| formula | symmetry | system | experiment | functional | remark | result |
|---|---|---|---|---|---|---|
| hexagonal LiTaTe2 | P63/mmc, #194 | - | - | r2SCAN | - | volume 22.8 Å³ per atom |
| tetragonal Au3Y4Zn | P4/mmm, #123 | (001) plane strained biaxially by -3% | - | r2SCAN | - | density of states within about 0.2 eV of the Fermi level 0.582 states/eV per atom; mean in-plane stress, positive in tension -3.870 GPa |
| Ca2LaNbO6 | C2/m | - | - | HSE06 | - | mean electron effective mass 0.82 electron masses |
| monoclinic Li2RbSeTeTl | Pm, #6 | (001) plane strained biaxially by +3% | - | HSEsol | - | computed smallest direct gap 2.142 eV |
| triclinic PdPt3Si4 | P-1, #2 | - | - | r2SCAN | - | density of states within about 0.4 eV of the Fermi level 0.233 states/eV per atom |
| Ta3Fe5 | R32 | - | - | LAK | - | density of states within about 0.2 eV of the Fermi level 0.634 states/eV per atom; spin polarisation near the Fermi level -18.93 %; largest spin moment on one atom 2.590 μB |
| triclinic Cd3STe2 | P1, #1 | - | - | PBEsol | - | density 6.356 g/cm³; mean distance to the nearest neighbour 2.643 Å; lattice constant a 4.375 Å; lattice constant b 7.486 Å; lattice constant c 10.85 Å |
| orthorhombic AlCuIr | Imma, #74 | - | - | r²SCAN+rVV10 | - | density of states within about 0.2 eV of the Fermi level 0.405 states/eV per atom |
| orthorhombic CoNi4PdPt2Si4 | Amm2, #38 | - | - | HSE06 | doubtful: it includes the strain energy of another functional's geometry | energy relative to the I4mm order -8.225 meV/atom |
| Ta2O5 | Pbam | - | - | r2SCAN | - | mean electron effective mass 0.73 electron masses |
| cubic Li7Rh | Fm-3m, #225 | under +1.12% shear between [001] and [110] | - | PBEsol+DMFT | - | largest lasting moment of a d shell in the paramagnet 0.042 μB; largest instantaneous moment of a d shell 0.987 μB; mass enhancement of the quasiparticles 1.043 |
| cubic AgW | Pm-3m, #221 | 3 GPa | - | r2SCAN | - | density of states within about 0.2 eV of the Fermi level 1.171 states/eV per atom; mean Fermi velocity 3.956 10⁵ m/s |
| cubic Pb2ScTaO6 | Fm-3m | - | - | SevenNet-0 (machine-learned potential) | - | formation energy -2.39 eV per atom |
| berndtite (tin disulfide) | P-3m1, #164 | - | - | rev-vdW-DF2 | - | hole mass (harmonic mean over directions) 0.773 m_e |
| trigonal AlSiTa | P3112, #151 | - | - | PET-OMat-S (machine-learned potential) | without LO-TO splitting | highest zone-center phonon frequency 382 cm⁻¹ |
| trigonal ordered GaSb0.5P0.5As | P3m1, #156 | - | - | MACE-MPA-0 (machine-learned potential) | without LO-TO splitting | highest zone-center phonon frequency 350 cm⁻¹ |
| orthorhombic CrCu2 | Pnma, #62 | - | - | PBEsol | not the ground state; doubtful | formation energy 0.33 eV per atom |
| orthorhombic Au6Cu5 | Immm, #71 | - | - | EAM (force field) | - | volume 14.9 Å³ per atom |
| cubic F3PdTl | Pm-3m, #221 | - | - | PBEsol+DMFT | - | largest lasting moment of a d shell in the paramagnet 1.821 μB; largest instantaneous moment of a d shell 1.866 μB |
| tetragonal Al3Rh2W | P4/mmm, #123 | - | - | RPA@PBEsol | doubtful: it includes the strain energy of another functional's geometry | formation energy -0.65 eV per atom |
| hexagonal AlCo2 | P63/mmc, #194 | - | - | MACE-MPA-0 (machine-learned potential) | - | elastic constant C44 26.92 GPa; Poisson's ratio (Hill average) 0.360; longitudinal speed of sound in a polycrystal 6.237 km/s; transverse speed of sound in a polycrystal 2.917 km/s; elastic Debye temperature 430.5 K |
| cubic O6PbSrVZr | F-43m, #216 | - | - | r2SCAN | - | volume 12.8 Å³ per atom |
| orthorhombic Cd2SSe2Zn | Cmc21, #36 | - | - | Stillinger-Weber (force field) | - | volume 24.9 Å³ per atom |
| hexagonal AsHgSr | P-6m2, #187 | - | - | PET-OMAD-S (machine-learned potential) | without LO-TO splitting | highest zone-center phonon frequency 149 cm⁻¹ |
| trigonal Mo2S2Se2Te2W | P3m1, #156 | (0001) plane strained biaxially by -2% | - | PET-OMat-S+D3(BJ) (machine-learned potential) | - | volume 20.2 Å³ per atom |
| tetragonal Ga2Mo3 | P4/mbm, #127 | - | - | rev-vdW-DF2 | - | density of states within about 0.2 eV of the Fermi level 0.756 states/eV per atom |
| tetragonal Sn3U | P4/mmm, #123 | - | - | PBEsol | - | density of states within about 0.4 eV of the Fermi level 1.616 states/eV per atom; highest zone-centre vibration of the computed cell 157.7 cm⁻¹; largest spin moment on one atom 1.850 μB |
| tetragonal SrIn2O4 (strontium indate) | I4/mmm, #139 | - | SrIn2O4 (orthorhombic, Pnma): band gap = 3.67 eV (powder, diffuse reflectance) | TASK | - | computed smallest direct gap 2.089 eV |
| monoclinic CGe10Si | Cm, #8 | 1 GPa | - | LDA | - | computed band gap 0.00 eV |
| orthorhombic Ba2NbO6Sc | Amm2, #38 | - | - | PBEsol | - | mean electron effective mass 1.06 electron masses |
| rhombohedral IrNi3Si5Ti3 | R3m, #160 | +2% (0001) biaxial strain, out-of-plane dimension fixed | - | PBEsol | - | density of states within about 0.4 eV of the Fermi level 0.523 states/eV per atom; energy relative to the unstrained cell 12.22 meV/atom; mean in-plane stress, positive in tension 6.684 GPa |
| orthorhombic PtTi5 | Cmmm, #65 | +2% uniaxial deformation along [010] | - | r2SCAN | - | longest distance from Ti to its first shell of neighbours 3.415 Å; mean transverse strain -0.577 % |